DFT results

Crystal & Space group & Case & experiment & Method & Volume [Å³ per atom] \\
\hline
MnGa2Al6 & P-62m & -1% uniaxial strain along [0001] & - & MACE-MPA-0 (machine-learned potential) & 15.3 \\
U3Si & Pm-3m & - & volume = 20.52 Å³/atom (diffraction) & r2SCAN & 19.1 \\
triclinic C$_5$H$_6$N$_2$O$_5$ & P-1, #2 & pressurized to 6 GPa & C5H6N2O5 (P-1) at ambient pressure: volume = 9.51 Å³/atom (298 K, diffraction) & PET-OMAD-S+D3(BJ) (machine-learned potential) & 7.0 \\
trigonal ordered Sn$_{0.5}$Ge$_{0.125}$Si$_{0.375}$ & P3m1, #156 & - & - & PET-OMAD-S (machine-learned potential) & 27.0 \\
Ge7S2Se2Te3 & R-3m & - & - & r2SCAN & 23.2 \\
hexagonal Ba$_2$Zn$_2$GeSn & P-6m2, #187 & uniaxial strain ∥ [0001]: -3% & - & PBEsol & 28.3 \\
L12 FePd3 & Pm-3m & at 7.5 GPa & - & r2SCAN & 13.9 \\
wurtzstannite Cu$_2$CdGeS$_4$ & - & uniaxial strain ∥ [001]: +1.6% & unstrained Cu2CdGeS4 (Pmn21): volume = 19.85 Å³/atom (diffraction) & HSE06 & 20.3 \\
tetragonal CuGaOTe & P4/nmm, #129 & - & - & r2SCAN & 16.8 \\
orthorhombic Hf$_4$TiMo & Amm2, #38 & pressurized to 8 GPa & - & PET-MAD-S 1.6 (machine-learned potential) & 19.0 \\
trigonal LaTiNbO$_6$ & P-31c, #163 & - & - & TM & 13.5 \\
hexagonal Kr & P6$_3$/mmc, #194 & - & - & PET-MAD-S 1.6+D3(BJ) (machine-learned potential) & 47.0 \\
monoclinic ordered TaSe$_{0.25}$S$_{2.75}$ & Pm, #6 & - & - & rev-vdW-DF2 & 18.9 \\
gray selenium (Se) & - & - & volume = 26.10 Å³/atom (diffraction) & PBEsol+SOC & 24.1 \\
tetragonal PtLi$_8$ & I4/mmm, #139 & - & - & SOGGA11 & 14.7 \\
In2WBr6 & Fm-3m & - & - & HSE06 & 31.1 \\
Mg3Ni2PdGa3 & P-6 & - & - & PBEsol & 14.9 \\
trigonal Ca$_2$CdO$_3$ & P-3m1, #164 & - & - & MACE-MPA-0 (machine-learned potential) & 13.9 \\
CaCu2Sn2 & C2/m & - & - & r2SCAN & 21.1 \\
triclinic C$_{30}$H$_{12}$O$_4$ & P-1, #2 & pressurized to 6 GPa & C30H12O4 (P-1) at ambient pressure: volume = 9.88 Å³/atom (298 K, diffraction) & PET-MAD-S 1.6+D3(BJ) (machine-learned potential) & 7.8 \\
Y3ZrAs4 & Cmmm & - & - & PET-OMat-S (machine-learned potential) & 23.4 \\
trigonal Hf$_2$TaVS$_8$ & P3m1, #156 & - & - & rVV10 & 20.9 \\
cubic KYbBr$_3$ & Pm-3m, #221 & - & - & MACE-MPA-0 (machine-learned potential) & 37.0 \\
Sb2Ga2SSe5 & P-3m1 & - & - & rev-vdW-DF2 & 24.0 \\